First-principles data

CdZn4O5 (space group R3m), +3% biaxial strain in the (0001) plane, other dimensions held; DFT-HSE06; calculated smallest direct gap: 1.754 eV; energy relative to the unstrained cell: 19.77 meV/atom; mean in-plane stress, positive in tension: 7.793 GPa
CuCNS (space group P63mc), -1% biaxial strain in the (10-10) plane; DFT-r2SCAN; calculated smallest direct gap: 2.613 eV; vs experiment: CuCNS (rhombohedral beta-CuCNS, R3m): smallest direct gap 3.84 eV (film, UV-vis absorption)